- ReRh2 (Cmcm, No. 63): HSE06 V/N 13.6 Å³/atom
- magnesite (MgCO3) (R-3c), +1.5% biaxial strain in the (0001) plane: PET-OMat-S (machine-learned potential) V/N 9.8 Å³/atom [experiment: unstrained MgCO3 (R-3c): volume = 9.32 Å³/atom (diffraction)]
- Pd4Ni (Fmmm): r2SCAN V/N 14.2 Å³/atom
- KTl2InBr4 (P2/m, No. 10), -0.8% (100) biaxial strain: PET-OMat-S (machine-learned potential) V/N 38.1 Å³/atom
- In6As2Se3S (C2, No. 5): PET-MAD-S 1.6 (machine-learned potential) V/N 23.9 Å³/atom
- Ga5P2As2Sb (R3m, No. 160): PET-OMat-S+D3(BJ) (machine-learned potential) V/N 22.9 Å³/atom
- CaSe2 (C2/c, No. 15): HSE06 V/N 26.0 Å³/atom
- Sr2OIBr (Ima2, No. 46): r2SCAN V/N 30.2 Å³/atom